DFT results

- MgScNi4 (F-43m): vdW-DF-C09 DOS near EF (about ±0.2 eV) 0.820 states/eV per atom
- Co2B (dicobalt boride) (I4/mcm, #140), +1.6% (001) biaxial strain, out-of-plane dimension fixed: DFT (r2SCAN) DOS near EF (about ±0.2 eV) 0.517 states/eV per atom, electron spin polarization in an energy window around EF -58.60 %, maximum site-projected spin moment 1.476 μB, strain-induced change in total energy 8.898 meV atom⁻¹, average in-plane stress (tensile positive) 9.845 GPa [expt.: unstrained Co2B (tetragonal CuAl2-type, I4/mcm): ordered moment = 0.8 μB (for Co)]
- Mo2H (C2/m): hybrid DFT (HSE06) DOS near EF (about ±0.2 eV) 0.505 states/eV per atom, mean Fermi velocity ⟨vF⟩ 6.502 10⁵ m/s
- HfTiSi (Ima2): DFT (LDA) DOS near EF (about ±0.2 eV) 0.486 states/eV per atom, energy difference ΔE with respect to the P-62m phase 77.17 meV atom⁻¹